DFT results

Formula; Space group; Case; observed; Method; Result
Cd7ZnSeTe7; R3m, #160; +1% (0001) biaxial strain; -; r2SCAN; "lattice constant a 4.605 Å; lattice constant c 88.86 Å; density 5.571 g/cm³; mean distance to the nearest neighbour 2.778 Å; shortest distance from Zn to its first shell of neighbours 2.652 Å; longest distance from Zn to its first shell of neighbours 2.761 Å"
orthorhombic antiperovskite Ca3SiO; Pnma, #62; +0.5% (010) biaxial strain; Ca3SiO (Pnma): a = 6.666, b = 9.426, c = 6.676 Å (diffraction, on the paper's own axes); HSE06; "lattice constant a 6.688 Å; lattice constant b 9.401 Å; lattice constant c 6.707 Å; density 2.588 g/cm³; mean distance to the nearest neighbour 2.517 Å; shortest distance from O to its first shell of neighbours 2.364 Å"
CrCoPt6; P4mm; -2% biaxial strain in the (001) plane; -; r2SCAN; "lattice constant a 3.808 Å; lattice constant c 7.939 Å; density 18.48 g/cm³; mean distance to the nearest neighbour 2.693 Å; shortest distance from Cr to its first shell of neighbours 2.693 Å; longest distance from Cr to its first shell of neighbours 2.767 Å"
Zr6PdSe2; P-62m; at 15 GPa; -; r2SCAN; "lattice constant a 7.293 Å; lattice constant c 3.570 Å; density 8.196 g/cm³; mean distance to the nearest neighbour 2.706 Å; shortest distance from Pd to its first shell of neighbours 2.598 Å; longest distance from Pd to its first shell of neighbours 2.598 Å"
In5GaAlN7; R3m, #160; [0001] axis strained uniaxially by -0.5%; -; r2SCAN; "lattice constant a 3.194 Å; lattice constant c 54.82 Å; density 7.907 g/cm³; mean distance to the nearest neighbour 2.237 Å; shortest distance from In to its first shell of neighbours 2.293 Å; longest distance from In to its first shell of neighbours 2.322 Å"
Cr6Al2GaB6; C2/m, #12; +3% (100) biaxial strain; -; r2SCAN; "lattice constant a 6.482 Å; lattice constant b 11.31 Å; lattice constant c 4.248 Å; density 5.662 g/cm³; mean distance to the nearest neighbour 2.025 Å; shortest distance from Al to its first shell of neighbours 2.323 Å"
C8H8O2Te2; P-1, #2; -; -; HSE06+D3; "lattice constant a 4.090 Å; lattice constant b 5.917 Å; lattice constant c 10.51 Å; density 2.621 g/cm³; mean distance to the nearest neighbour 1.240 Å"
HfPd7; Fm-3m; at 1.5 GPa; -; r2SCAN; "lattice constant a 7.877 Å; density 12.55 g/cm³; mean distance to the nearest neighbour 2.785 Å; shortest distance from Hf to its first shell of neighbours 2.785 Å; longest distance from Hf to its first shell of neighbours 2.785 Å; change in volume -0.777 %"